DFT results

When LiSrBi (Pnma) is calculated with r2SCAN+rVV10, the effective mass of holes in the a direction is 0.14 m0, the hole effective mass along c is 0.51 m0 and the hole effective mass along the b axis is 0.81 m0.

We ran r2SCAN+rVV10 shifted to the HSE06 gap on C12H34Cl6O14Tb2 (No. 2) (remark: 4f levels left out) and found that its threshold energy for direct absorption of 1 per micrometer is 7.04 eV, its calculated energy difference ΔE (absorption onset minus band gap) is 0.10 eV, its threshold energy for direct absorption of 10 per micrometer is 7.35 eV, its α_dir(589 nm) is 0.00 per μm and its photovoltaic efficiency limit of a 0.5 μm film from direct optical transitions is 0.0 %.

When HgCd4Se5 (P3m1) is calculated with r2SCAN+rVV10, the C11 is 72.8 GPa, the C12 is 47.4 GPa, the C13 is 40.0 GPa, the C33 is 83.0 GPa, the C44 is 11.6 GPa and the C14 is 0.1 GPa.

When BiGaAsO6 (P-31c) is calculated with r2SCAN, the bismuth electric field gradient (Vzz) is -9.14 ×10²¹ V/m², the electric field gradient asymmetry η at the bismuth nucleus is 0.00, the unsigned quadrupole coupling constant (QCC) of Bi is 93.3 MHz, the highest pure quadrupole resonance frequency of bismuth is 15.5 MHz, the gallium electric field gradient (Vzz) is 3.13 ×10²¹ V/m² and the electric field gradient asymmetry η at the gallium nucleus is 0.00.

We ran r2SCAN on ZnTiN2 (P3m1) and found that its mh* (ab plane) is 0.38 m0 and its hole effective mass along c is 1.9 m0.

When SbB3O6 (No. 5) is calculated with r2SCAN, the bulk elastic modulus is 59 GPa.

We ran r2SCAN on CuScOSe (No. 129) and found that its ab-plane effective electron mass is 1.7 m0 and its electron m* (∥ c) is 0.96 m0.

When La4IrS3 (No. 139) is calculated with r2SCAN+rVV10, the real part of the dielectric constant at a wavelength of 633 nm is 2.9 and the absorptive part ε2 of the complex permittivity for 633 nm light is 7.4.

When Hf2AuP (No. 166) is calculated with r2SCAN, the reflectivity at 450 nm is 43 %, the reflectivity at 550 nm is 50 %, the reflectivity at 633 nm is 57 % and the reflectivity at 650 nm is 58 %.

We ran r2SCAN+rVV10 on Tl3La2BiSe6 (No. 12) and found that its distance between the nearest bismuth and selenium atoms is 2.96 Å, its distance between the nearest lanthanum and selenium atoms is 3.01 Å and its distance between the nearest thallium and selenium atoms is 3.30 Å.

When Ag2BeSiO4 (No. 29) is calculated with HSE06, the calculated lowest direct bandgap is 2.32 eV and the calculated band gap with SOC is 2.29 eV.

When CsSi (P-43n) is calculated with r2SCAN, the atomic volume is 39.5 Å³ per atom. Experimentally, it has a volume of 38.53 Å³/atom (293 K, diffraction).